DFT results

crystal & space group & system & method & remark & result & experiment \\
\hline
L12 Pd3Fe & Pm-3m & - & PBEsol & - & density 11.11 g/cm³; mean distance to the nearest neighbour 2.706 Å; lattice constant a 3.827 Å; mean distance from the Pd site to its 12 nearest neighbours 2.706 Å & a = 3.851 Å (cP4, L1_2 type) \\
InGaAlP3 & P3m1 & - & PBEsol & - & volume 21.9 Å³/atom & - \\
MgHg$_2$Se$_3$ & Immm & - & PBEsol & - & density of states within about 0.2 eV of the Fermi level 0.344 states/eV per atom & - \\
TiCoGe2 & Pmn21 & - & PBEsol & - & density 7.509 g/cm³; mean distance to the nearest neighbour 2.439 Å; lattice constant a 3.877 Å; lattice constant b 5.711 Å; lattice constant c 5.035 Å; mean distance from the Co site to its 6 nearest neighbours 2.448 Å & - \\
Y$_2$C$_2$N$_4$O & C2/c & +0.5% (001) biaxial strain & PBE & doubtful & hole mass (harmonic mean over directions) 1.661 m_e & - \\
rhombohedral NaNbO$_3$ & R3c & - & PBE & - & volume 12.3 Å³/atom & volume 11.93 Å³/atom (84 K, diffraction) \\
Cu6PtGa & P4/mmm & - & PBE+rVV10L & - & density of states within about 0.2 eV of the Fermi level 0.358 states/eV per atom & - \\
WC-type VN & - & - & PET-OMat-S (machine-learned potential) & - & energy relative to the rocksalt structure -194.0 meV/atom & - \\
MoRe & Cmmm & - & r²SCAN & - & theoretical band gap 0.00 eV & MoRe (phase not stated): band gap 0 eV (a metal, no gap) \\
Sn$_2$SeTe & Amm2 & +1.5% (001) biaxial strain & rev-vdW-DF2 & - & volume 30.3 Å³/atom & - \\
Hf2ZrNbO8 & Pmm2 & - & PBE & doubtful & density of states within about 0.4 eV of the Fermi level 0.306 states/eV per atom & - \\
Ge$_4$S$_3$Se$_5$ & C2 & -1% (001) biaxial strain & optB88-vdW & - & theoretical band gap 1.39 eV & - \\